Computed values

[r²SCAN+rVV10] Hf3Ir2RhAl3 (P-62m), (10-10) surface, 18.6 Å film: surface energy per unit area = 2.65 J m⁻²
[vdW-DF2] BaPdAs, (11-20) film, about 9 Å thick: calculated band gap Eg = 0.00 eV
[RS-DDH] trigonal BaSrS₂O₈ (No. 164), point defect La_Sr, 16.7% La: calculated widest DOS gap near the Fermi level EF = 6.244 eV, calculated ε(lowest unoccupied) − ε(highest occupied) = 2.359 eV, net spin magnetization integrated over the cell = 1 μ_B, largest on-site spin moment = 0.360 μ_B
[PBEsol] tetragonal Rb₂PdH₄ (No. 139): mean atomic volume = 20.7 A^3/atom [experimental value: Rb2PdH4 (P42/mnm): volume 20.60 Å³/atom (diffraction)]
[HSE06] hexagonal Sc₆Sb₂P (No. 189), neutral point defect Scᵢ, 27-atom cell: density of states N(E) averaged over approximately EF ± 0.4 eV = 0.629 states/eV per atom
[HSE06] wurtzite gallium nitride (No. 186): calculated widest DOS gap near the Fermi level EF = 3.207 eV, calculated ε(lowest unoccupied) − ε(highest occupied) = 3.207 eV [experimental value: band gap 3.4 eV (2H)]
[LDA] tetragonal Zn₅SSe₂Te₂(100) slab (No. 119), 4.1 Å film: VBM depth below vacuum = 5.44 eV
[rev-vdW-DF2] hexagonal PdAg (No. 187), neutral point defect Ag_Pd, 36-atom cell, Pd-rich (remark: doubtful: it includes the strain energy of another functional's geometry): formation energy E_f = 0.13 eV
[MS2] K2YScTe8 (P422) (remark: doubtful: it includes the strain energy of another functional's geometry): E_form = -0.99 eV per atom
[r²SCAN] VRu3 (P63/mmc), (0001) surface, 4.2 Å film: workfunction = 4.70 eV
[r²SCAN] CaPdAuAg (I-4m2): density of states N(E) averaged over approximately EF ± 0.4 eV = 0.267 states/eV per atom
[r²SCAN+rVV10] monoclinic digallium pentatelluride (No. 12): calculated band gap Eg = 0.51 eV [experimental value: Ga2Te5 (I4/m): smallest direct gap 1.36 eV (film, optical absorption corrected for scattering)]